| crystal | space group | system | theory | theoretical smallest valence-to-conduction band gap at the same k-point [eV] | measured |
|---|---|---|---|---|---|
| Tl2ThSnS4 | P2/m | - | vdW-DF-cx | 1.340 | - |
| CaIn2PbBr6 | R3 | +3% uniaxial strain along [0001], other dimensions held | rev-vdW-DF2 | 3.086 | - |
| ordered Sc0.5In0.25Al0.25N | R-3m | -1.5% biaxial strain in the (0001) plane | DD-r2SCANH | 3.264 | - |
| HfS3 | P21/m | - | r2SCAN+rVV10 | 1.497 | HfS3 (monoclinic ZrSe3-type, P21/m): smallest direct gap 2.3 eV (nanostructure, UV-vis-NIR absorption) |
| BaSr3Mg2As4 | Cm | +0.75% uniaxial strain along [001] | DD-r2SCANH | 2.026 | - |
| Na2MgSnSe4 | I-4 | at 1.5 GPa | HISS | 3.017 | - |
| InAlPAs | R3m | - | HSE | 1.977 | - |
| In2AlPAs2 | P3m1 | - | LAK | 1.442 | - |